Task: estimate the revPBE result for bcc molybdenum.
Answer: bulk modulus 253 GPa
In the lab, Mo (Im-3m) shows a bulk modulus of 261 GPa (fiber).

Q: What does r2SCAN+D3(BJ) give for 2H delafossite copper indium oxide (+2.4% biaxial strain in the (0001) plane) (remark: without LO-TO splitting)?
A: The highest zone-center phonon is 727 cm⁻¹.
Experimentally, unstrained CuInO2 (3-layer polytype, R-3m) has a highest zone-centre phonon of 678 cm⁻¹ (powder, Raman).